formula	symmetry	experimental value	theory	E_form [eV per atom]
B6GeLi	Cmce, No. 64	-	r2SCAN	-0.2
Be4CF2Mg2N2	I4/mmm, No. 139	-	r2SCAN	-1.4
Ge2NiO7Si	P21, No. 4	-	r2SCAN+U	-2.1
ordered Mg0.2Cd0.8Te	I-4m2, No. 119	-	r2SCAN+rVV10	-0.6
Mn2O6Pd	Pbcn, No. 60	-	r2SCAN+U	-1.4
Tl2GaTi(AsO4)3	P213	-	r2SCAN	-1.7
AlCoCu2O4	P-3m1, No. 164	-	r2SCAN	-1.7
BaCu2O4	Pnma, No. 62	-	r2SCAN+U	-1.4
MoN2Nb	P-6m2, No. 187	-	r2SCAN	-0.8
rhodium ditelluride (RhTe2)	Pnnm, No. 58	-	r2SCAN+rVV10	-0.4
RuTa3Se8	Imm2	-	vdW-DF3-opt2	-0.7
indium(III) arsenide (InAs)	-	formation enthalpy -58.6 kJ/mol (298 K)	HSEsol	-0.3
AuKNaSb	Pmmn, No. 59	-	r2SCAN+rVV10	-0.5
Ta3Ru5	Pbam	-	r2SCAN	-0.4
AgIn5Te8	P-42m, No. 111	formation enthalpy -507 kJ/mol (at 298 K, by electromotive force measurements)	r2SCAN+rVV10	-0.4
2H-tantalum(IV) sulfide	P63/mmc, No. 194	formation enthalpy -354 kJ/mol (powder, Kubaschewski's thermochemical tables)	vdW-DF3-opt2	-1.1
Bi2InK3	Ibam, No. 72	-	r2SCAN+rVV10	-0.5
germanium monoselenide (GeSe)	C2/m, No. 12	GeSe (Pnma): formation enthalpy -50.3 kJ/mol, or -0.26066 eV/atom (298.15 K)	r2SCAN+rVV10	-0.2
HfLu3Pt4Sn4	P-62m, No. 189	-	r2SCAN	-1.1
BeCdP4Si2	I-4, No. 82	-	HSE06	-0.3
O8SiTe2	P2/c, No. 13	-	HSE06	-1.3
Fe3NiP10S2	P-1, No. 2	-	PBEsol	-0.5
cesium lead trifluoride (CsPbF3)	P4mm, No. 99	-	r2SCAN+rVV10	-2.7
LuP2Ta	P63/mmc, No. 194	-	r2SCAN	-1.2
Ga2HgP4Si	I-4, No. 82	-	HSE06	-0.3
O4PdSr3	Pbam, No. 55	-	r2SCAN	-2.3
magnesium molybdate (MgMoO4)	P-1, No. 2	MgMoO4 (C2/m): formation enthalpy -341.2 kcal/mol, or -2.466 eV/atom (298 K, EMF)	HSE06	-2.3
Mo2O3(PO4)2	Pc	-	r2SCAN+U	-2.1
AuKS	I4/mmm, No. 139	-	r2SCAN+rVV10	-0.8
GaGeLiO4	P4122, No. 91	-	HSE06	-1.9
Ga2InN3	Cc, No. 9	-	r2SCANh	-0.5
Rb2Tl2HgMn5Te8	Pba2	-	r2SCAN+rVV10	-0.7